Simulation summary

Q: What does r2SCAN+rVV10 give for Ga₆La in No. 125?
A: The theoretical band gap is 0.00 eV.

Task: estimate the r2SCAN+D4 result for B₁₆TeSe₁₅ in No. 8.
Answer: theoretical band gap 2.09 eV

Task: estimate the r2SCAN+rVV10 result for ZnCd₂Te₂S in No. 36.
Answer: theoretical band gap 1.48 eV

Q: What does DD-RSH-CAM with spin-orbit coupling give for Mg₄Sb₂O₉ in No. 165?
A: The theoretical band gap is 6.64 eV.

Q: What does hybrid DFT (HSE06) give for B3 MgTe?
A: The theoretical band gap is 3.28 eV.
Measurements on it find a band gap of 3.67 eV (2 K).

Q: What does hybrid DFT (HSE06) give for Ge₃As₂P in No. 12?
A: The theoretical band gap is 1.29 eV.

Task: estimate the an optimally tuned hybrid with spin-orbit coupling result for orthorhombic GaLaO₃ in No. 62.
Answer: theoretical band gap 5.97 eV
Experimentally, it has a band gap of 4.4 eV.

Q: What does hybrid DFT (HSE06) give for KN₃O₄ in No. 14?
A: The theoretical band gap is 4.51 eV.

Task: estimate the hybrid DFT (HSE06) result for CuGeAsSe in No. 29.
Answer: theoretical band gap 0.69 eV

Task: estimate the GW (G₀W₀@r2SCAN) result for Sc₂Ba₃O₆ in No. 139 (start: r²SCAN).
Answer: theoretical band gap 3.80 eV

Task: estimate the hybrid DFT (HSE06) result for CdCu₂PbSe₃S in No. 8.
Answer: theoretical band gap 0.00 eV

Q: What does hybrid DFT (HSE06) give for Ga₃SiCN₃ in No. 6?
A: The theoretical band gap is 3.86 eV.

Q: What does r2SCAN+rVV10 give for β-CdO₂H₂?
A: The theoretical band gap is 2.24 eV.
Experimentally, CdO2H2 (P-3m1) has a band gap of 4.45 eV (nanostructure, 40 nm, optical absorption).

Task: estimate the DD-RSH-CAM with spin-orbit coupling result for monoclinic SnLi₂O₃ in No. 15.
Answer: theoretical band gap 6.83 eV

Q: What does hybrid DFT (HSE06) give for MgRu2O6 in P-31m?
A: The theoretical band gap is 1.98 eV.

Q: What does hybrid DFT (HSE06) give for alpha-quartz GeO2 in P3121?
A: The theoretical band gap is 5.49 eV.
Experiment gives it a band gap of 6.6 eV (hexagonal, quartz type).